First-principles data

## W2Mo2Se5Te3 (space group P3m1, #156)
HSE results
calculated E_g^dir: 1.131 eV
m_h* (harmonic average over directions): 1.078 mₑ

## rutile GeO2 (space group P42/mnm), -0.8% uniaxial strain along [001]
GW (G0W0 from r2SCAN) results
calculated E_g^dir: 4.318 eV
experiment: unstrained GeO2 (rutile, P42/mnm): band gap = 4.6 eV (single crystal, spectroscopic ellipsometry)

## AuCN (space group R3m)
GW (G0W0 from r2SCAN) results
calculated E_g^dir: 5.675 eV

## SICl (space group P1)
DD-RSH-CAM results
calculated E_g^dir: 3.212 eV

## CdInPSe (space group R3m, #160)
B3PW91 results
calculated E_g^dir: 1.602 eV

## In3Al2As5 (space group R3m), +3% uniaxial strain along [0001]
evGW0@r2SCAN results
calculated E_g^dir: 0.822 eV

## LaInO3 (space group P63/mmc), at 8 GPa
PBEsol0 results
calculated E_g^dir: 4.849 eV

## Rb3TaO8 (space group I-42m, #121)
DFT-LDA results
calculated E_g^dir: 3.623 eV

## SnZn3Se4 (space group R3m, #160)
HSE results
calculated E_g^dir: 1.485 eV

## InGa3NP2As (space group Pmm2, #25)
GW (G0W0 from r2SCAN) results
calculated E_g^dir: 0.671 eV

## WMo2Se2Te4 (space group P-6m2), -1.5% biaxial strain in the (0001) plane
DD-PBE0 results
calculated E_g^dir: 1.016 eV

## SiP (space group R3m, #160), at 4 GPa
HSE06+D3(BJ) results
remark: doubtful: the gap is so narrow that the bands may be crossed or inverted
calculated E_g^dir: 2.489 eV
experiment: SiP (Cmc21) at ambient pressure: band gap = 1.71 eV

## CsAlO2 (space group I41/amd, #141)
DFT-LDA results
calculated E_g^dir: 4.639 eV

## 1T-HfSe2 (space group P-3m1), -1% uniaxial strain along [0001]
HSE06+D3(BJ) results
calculated E_g^dir: 2.205 eV
experiment: unstrained HfSe2 (1T, P-3m1): smallest direct gap = 2.02 eV (reflectivity)

## Li2PtO3 (space group C2/m), +2.25% uniaxial strain along [100]
HLE16 results
calculated E_g^dir: 2.096 eV
experiment: unstrained Li2PtO3 (C2/m): band gap = 2.3 eV (UV-visible reflectance)

## MgCd2AsClI2 (space group Pm), on the lattice of MgZn2AsClI2
HSE results
calculated E_g^dir: 1.645 eV